BAl2AsSb2 in Cm / MACE-MPA-0 (machine-learned potential) / bulk modulus: 69 GPa
Li2S in Fm-3m, on the lattice of Li2Se / r2SCAN+D3(BJ) / bulk modulus: 24 GPa; vs observed: unstrained Li2S (Fm-3m): bulk modulus = 52 GPa
IrPtSi2 in Pmn21 / PET-OMAD-S (machine-learned potential) / bulk modulus: 207 GPa
NaSc₂AgO₄ (sodium scandium silver oxide) in C2/m / SevenNet-0 (machine-learned potential) / bulk modulus: 99 GPa
GaN (gallium nitride) in P-6m2 / optB88-vdW / bulk modulus: 87 GPa; vs observed: GaN (P63mc): bulk modulus = 180 GPa
Ga1 In1 N1 Sb1 in Pmm2 / MACE-MPA-0 (machine-learned potential) (remark: doubtful: it relaxed to a cell whose proportions differ from the given one's by over 8%) / bulk modulus: 57 GPa
As1 In4 N1 Sb2 in R3m / MACE-MPA-0 (machine-learned potential) / bulk modulus: 47 GPa
Mg-Ni-Sn compound Mg₂Ni₂Sn in P4/mbm / SevenNet-0 (machine-learned potential) / bulk modulus: 88 GPa
Co5Ni2Cu in P3m1 / PET-OMat-S (machine-learned potential) / bulk modulus: 172 GPa
zinc-blende SnC in F-43m / MACE-MPA-0 (machine-learned potential) / bulk modulus: 134 GPa
coloradoite (HgTe) / Stillinger-Weber (force field) / bulk modulus: 42 GPa; vs observed: bulk modulus = 42.3 GPa
ordered Sn₁.₅Ge₀.₅C in I-4m2 / PET-MAD-S 1.6 (machine-learned potential) / bulk modulus: 95 GPa
cubic BaTiO3 in Pm-3m / GGA-PBE / bulk modulus: 163 GPa; vs observed: bulk modulus = 200 GPa (cubic perovskite)
Ti4Ge3C in Pm / PET-OMAD-S (machine-learned potential) / bulk modulus: 107 GPa
C1 Si5 in P3m1 / GGA-PBE / bulk modulus: 98 GPa
Al1 As1 In3 Sb3 in R3m / GGA-PBE / bulk modulus: 42 GPa